DFT results

## Ba2MgSn in Fm-3m
r2SCAN results
atomic volume: 39.0 Å^3/atom

## Sn₂In₃Mg₈ in Cmmm
r2SCAN results
5s orbital population per In atom (occupied states): 1.6
occupied In 5s band centre relative to E_F: -5.48 eV
5p orbital population per In atom (occupied states): 3.2
occupied In 5p band centre relative to E_F: -2.48 eV
5s orbital population per Sn atom (occupied states): 1.7
occupied Sn 5s band centre relative to E_F: -7.74 eV

## AlIn₂NaCl₆ in P3̄m1
r2SCAN+rVV10 shifted to the HSE06 gap results
direct absorption edge (α = 1 μm⁻¹): 4.54 eV
calculated optical absorption onset relative to E_g: 0.00 eV
direct absorption edge (α = 10 μm⁻¹): 4.59 eV
direct contribution to the absorption coefficient at 589 nm: 0.00 per μm
ideal solar conversion efficiency of a 0.5 micron thick PV cell without phonon-assisted absorption: 0.0 %

## TiPu₂Na₃S₆ in C2/m
r2SCAN results
nearest-neighbour Ti–S distance: 2.56 Å
nearest-neighbour Pu–S distance: 2.77 Å
nearest-neighbour Na–S distance: 2.85 Å

## HfCrN₂ in I4₁/amd
r2SCAN results
N(E_F): 0.30 per eV per atom

## GaPtNi in Pnma
r2SCAN results
DOS at E_F with SOC: 0.49 per eV per atom

## defect chalcopyrite CdGa2S4 in I-4
r2SCAN results
hole effective mass m_h* in the (001) plane: 1.4 m₀
c-axis hole effective mass: 1.2 m₀
measured: hole mass 0.59 m_e (single crystal, 10 K, analysis of measured exciton spectra)

## Cu₂Gd₄O in I4/mmm
r2SCAN results
atomic volume: 22.2 Å^3/atom

## Ir₃SrGe₇ in R3̄c
r2SCAN results
ρλ product along the least favorable axis: 54.7 ×10⁻¹⁶ Ω m²

## LiCa2C3H in P4/mbm
r2SCAN results
shear modulus: 44.2 GPa
Young's modulus E: 112 GPa
Poisson's ratio ν: 0.27
ρ: 2.38 g cm⁻³
bulk modulus: 78.7 GPa
elastic anisotropy (universal index): 1.4

## GaRh₂SrGe in P4/nmm
r2SCAN results
real part ε_1 of the complex permittivity for 633 nm light: -4.6
optical dielectric constant (imaginary part, 633 nm): 15

## Ir₃CoSi₂ in Pmc2₁
r2SCAN results
Co-site μ_spin magnitude (incl. SOC): 1.55 μ_B

## MoZrGaO₆ in P4₂nm
r2SCAN+U results
4d orbital population per Mo atom (occupied states): 3.4
centroid of the occupied Mo 4d PDOS (E_VBM = 0): -4.12 eV
2p orbital population per O atom (occupied states): 4.9
centroid of the occupied O 2p PDOS (E_VBM = 0): -3.11 eV

## Na3CrV2S6 in C2/m
r2SCAN results
calculated direct band gap: 0.29 eV

## KMnIrO6 in P312
r2SCAN results
atomic volume: 14.6 Å^3/atom

## BeNaAsO₄ in I4̄
r2SCAN results
average QTAIM charge of Na: 0.90 e
average QTAIM charge of Be: 1.77 e
average QTAIM charge of As: 2.88 e
average QTAIM charge of O: -1.39 e